Computed values

yttrium zirconium fluoride (Y3ZrF) [Pm-3m, No. 221] by r2SCAN+rVV10 => ρ_calc 5.25 g/cm³, formation energy with respect to competing phases 256 meV per atom, cohesion energy 4.93 eV/atom, electronic DOS g(EF) 0.85 per eV per atom
yttrium magnesium nitride (Y2MgN) [Cmcm, No. 63] by r2SCAN => largest atomic magnetic moment 0.09 μB, magnetization 0.00 T, unsigned degree of spin polarisation at EF 0.00 %
orthorhombic silver indium disulfide by r2SCAN => ε∞ (r2SCAN) 6.45
platinum sulfide (Pt3S2) [P1, No. 1], non-spin-polarized by r2SCAN => mean atomic volume 17 Å³ per atom
intermetallic CaAgSn [P-6m2, No. 187] by r2SCAN => mean atomic volume 25 Å³ per atom
barium chromium oxide (BaCr2O4) [Pmmn, No. 59] by Boltzmann equation in the hybrid HSE06 => coherence fraction κC/κL at 300 K (HSE06, BTE) 2.77 %, phonon ⟨Γ/ω⟩ at 300 K (HSE06, BTE) 0.79 %
zincblende gallium monophosphide(110) by r2SCAN => ionisation energy 5.5 eV; vs lab value: ionisation energy = 6.01 eV ((110) face)
MgSn2As2 [R-3m] by r2SCAN+rVV10 => heat of formation -0.3 eV/atom
strontium selenide (Sr4Se3) [R-3m, No. 166] by r2SCAN => modulus of rigidity (G) 19 GPa, elastic modulus (E) 48 GPa
intermetallic TiZn4 [Imma, No. 74] by r2SCAN => ρ_calc 7.05 g/cm³, formation energy with respect to competing phases 21 meV per atom, cohesion energy 2.28 eV/atom, electronic DOS g(EF) 0.53 per eV per atom
Na2MgGeO4(010) [Pc, No. 7] by r2SCAN => surface energy per unit area 0.8 J/m^2
ordered In0.125Al0.875As [F-43m, No. 216] by r2SCAN => κL along the highest-κ direction at 300 K (r2SCAN, BTE) 35.90 W m-1 K-1
intermetallic Ta4Ru(231) [I4/m, No. 87] by r2SCAN => surface energy per unit area 3.0 J/m^2
hafnium tin nitride (Hf3SnN) [Cmcm, No. 63] by r2SCAN, for the best-conducting or the mean polarisation (remark: above a zero of ε1 at 1.47 eV that is too damped to count) => Epl of the lowest plasmon mode (best-conducting or average polarization) 17.33 eV
samarium rhenium oxide (Sm2ReO5) [P4/n, No. 85] by r2SCAN => modulus of rigidity (G) 68 GPa, elastic modulus (E) 177 GPa
intermetallic Sr3Mg7Ga4(001) [Immm, No. 71] by r2SCAN => surface energy per unit area 0.8 J/m^2
ordered SrSe0.25S0.75 [C2/m, No. 12] by Boltzmann equation in r2SCAN+rVV10 => ratio of coherence conductivity κc to total lattice thermal conductivity κL at 300 K (BTE with the r2SCAN functional) 1.99 %, max-to-min anisotropy ratio of the phonon thermal conductivity at 300 K from r²SCAN BTE calculations 1.20, lattice thermal conductivity along the least conductive direction at 300 K (BTE, r2SCAN) 6.73 W m-1 K-1, average phonon linewidth-to-frequency ratio at 300 K from the Boltzmann transport equation with r2SCAN 1.01 %, orientation-averaged phonon thermal conductivity at 300 K from r²SCAN Boltzmann transport calculations 7.46 W m-1 K-1
Ag2BeGeS4 [I-4, No. 82] by r2SCAN+rVV10 => ρ_calc 4.53 g/cm³, formation energy with respect to competing phases -2 meV per atom, cohesion energy 3.86 eV/atom
MgHgZn2S4 [I-42m] by Boltzmann equation in the hybrid HSE06 => coherence fraction κC/κL at 300 K (HSE06, BTE) 2.00 %, max-to-min anisotropy ratio of the phonon thermal conductivity at 300 K from HSE06 BTE calculations 1.17, lowest principal lattice thermal conductivity κ_lat at T = 300 K with the HSE06 hybrid functional 4.40 W m-1 K-1, phonon ⟨Γ/ω⟩ at 300 K (HSE06, BTE) 1.70 %, HSE06-BTE ⟨κl⟩ at 300 K 4.88 W m-1 K-1
MgGa2GeN4 [I-42m] by DD-r2SCANH with spin-orbit coupling => calculated electronic band gap 4.0 eV
Dy5Ru2Te2 [Cmce] by Boltzmann equation in r2SCAN => ratio of coherence conductivity κc to total lattice thermal conductivity κL at 300 K (BTE with the r2SCAN functional) 40.00 %, mean phonon Γ/ω (r2SCAN, 300 K) 6.5 %
silver zinc indium telluride (AgZnInTe3) [C222_1, No. 20], temperature: 600, bands: hse06, carriers: electrons, doping: 19 by perturbation theory (r2SCAN) => ε∞ (AMSET input) 9.1
intermetallic Tc7Ni9 [I4/mmm, No. 139] by r2SCAN => largest atomic magnetic moment 0.74 μB, magnetization 0.32 T, unsigned degree of spin polarisation at EF 21 %, energy by which FM order is favored over the best competing order 23 meV per magnetic atom
Cu2Al2SeS3 [C2] by phonons at Γ and the response to a field (r2SCAN) => static relative permittivity supplied to AMSET 8.2, effective polar-mode energy Epo 50 meV